[r2SCAN] WNiP [P-62m]: shear modulus = 92 GPa, elastic modulus (E) = 249 GPa
[r2SCAN] CoAgGe [P21/c]: magnetic moment = 0.00 μB per atom
[r²SCAN+U+rVV10] V₂MoO₇ (vanadium molybdenum oxide) [P2₁, No. 4]: heat of formation = -2.22 eV per atom
[r²SCAN+rVV10] MgAuO₂(NO₃) [P1̄, No. 2], no spin: heat of formation = -0.93 eV per atom
[r²SCAN+U] Ni₃IrO₅ (nickel iridium oxide) [P2₁/c, No. 14]: maximum atomic magnetic moment μ_max = 1.66 Bohr magnetons, Js = 0.00 T, absolute spin polarisation at the Fermi level = 0.00 %, ferromagnetic stabilization energy relative to the lowest competing magnetic order = -95 meV per magnetic atom
[r2SCAN] Ba3V2O8 [R-3m]: V/N = 15.9 Å3/atom; vs expt.: volume 15.70 Å³/atom (diffraction)
[r2SCAN] La₂MoO₆ (lanthanum molybdenum oxide) [P2₁/c, No. 14]: magnetic moment = 0.00 μB per atom
[r2SCAN] Co6AgAl [R-3m]: maximum atomic magnetic moment μ_max = 2.04 Bohr magnetons, Js = 1.34 T, absolute spin polarisation at the Fermi level = 66 %, ferromagnetic stabilization energy relative to the lowest competing magnetic order = 103 meV per magnetic atom